Simulation summary

MgCd2ZnO4 (space group No. 6), +3.6% shear strain between [100] and [010] / RPBE / energy difference ΔE with respect to the unstrained lattice: 1.601 meV per atom / shear stress σs: 0.936 GPa
InGaAlP3 (space group P3m1), -1% biaxial strain in the (0001) plane / PBE (remark: doubtful: it includes the strain energy of another functional's geometry) / energy difference ΔE with respect to the unstrained lattice: 9.973 meV per atom
InGaZnO4 (space group No. 160), -1% biaxial strain in the (0001) plane / PBEsol / calculated minimum vertical band gap: 1.154 eV [experiment: unstrained InGaZnO4 (R-3m): band gap = 3.27 eV (powder, optical gap)]
ordered MoSe1.25Te0.75 (space group No. 6) / r²SCAN+D3(BJ)-ATM / calculated minimum vertical band gap: 1.067 eV
TiV2NbO8 (space group No. 47) / PBE / maximum distance from O to its first-shell neighbors: 2.001 Å
LiRhCuBi (space group F-43m) / PBEsol / average volume per atom: 15.8 A^3/atom
SrAg4SnO4 (space group No. 5) / r²SCAN+rVV10 / harmonic average of the effective mass of holes over crystal directions: 1.530 m_0
CuInPCl (space group I212121) / PBEsol / average volume per atom: 22.6 A^3/atom
Fe (space group I4/mmm), -1.2% biaxial strain in the (110) plane / PBE / ε⊥ (normal to the (110) plane): 1.307 %
CaBaZr2O6 (space group No. 38) / rigid-ion Morse (force field) / compression modulus: 150 GPa
Lu3GaN4 (space group No. 221) / MACE-MPA-0 (machine-learned potential) / lowest Γ-point phonon frequency excluding acoustic modes (imaginary reported as negative): -147.4 cm-1
SrTiO3 (space group No. 160) / PBE / average volume per atom: 12.3 A^3/atom [experiment: SrTiO3 (Pm-3m): volume = 11.85 Å³/atom (diffraction)]
ordered Sr0.5Ca0.5F2 (space group No. 166) / PBE / calculated minimum vertical band gap: 6.961 eV
ordered Hf0.2Ti0.8N (space group No. 71) / MACE-MPA-0 (machine-learned potential) / average volume per atom: 10.1 A^3/atom
α-GeTe (space group No. 160) / r²SCAN+rVV10 / G_VRH: 28.62 GPa / Hill-averaged Young's modulus: 68.28 GPa / second-order elastic constant C11: 100.7 GPa / second-order elastic constant C12: 19.07 GPa / second-order elastic constant C13: 20.48 GPa [experiment: shear modulus = 23.4 GPa (ultrasonic pulse-echo time of flight), Young's modulus = 58.5 GPa (rhombohedral, ceramic, 300 K, derived from ultrasonic sound velocities)]
AuBiOSe (space group R3m) / r²SCAN (remark: doubtful: it includes the strain energy of another functional's geometry) / E_f: -0.26 eV/atom
Au3In2Sn (space group No. 12) / PET-OMat-S (machine-learned potential) / G_VRH: 8.76 GPa / Hill-averaged Young's modulus: 24.69 GPa / Poisson's ratio (Hill): 0.410 / longitudinal acoustic velocity (polycrystalline average): 2.240 km/s / transverse elastic wave velocity in the polycrystal: 0.874 km/s / Debye temperature (elastic): 104.2 K
Hf4Al3 (space group No. 191) / r²SCAN (remark: doubtful: it includes the strain energy of another functional's geometry) / E_f: -0.44 eV/atom
ordered Si0.5Ge0.5 (space group No. 194) / PBE+D2 / density of electronic states g(E) within roughly 0.2 eV on either side of the Fermi level: 0.365 states/eV per atom
Zr2TaNbN4 (space group No. 187) / PET-OMat-S (machine-learned potential) / second-order elastic constant C44: 120.5 GPa
CuO (space group No. 131) / PBE+D4 / lowest Γ-point phonon frequency excluding acoustic modes (imaginary reported as negative): 167.4 cm-1
Cu4S2TeSe (space group P-6m2) / PBE / density of electronic states g(E) within roughly 0.2 eV on either side of the Fermi level: 0.689 states/eV per atom
Zr3Sn3N8 (space group No. 174) / PBE (remark: doubtful) / mean high-frequency relative permittivity: 6.367
FeSi-type RuSi / r²SCAN / average volume per atom: 13.1 A^3/atom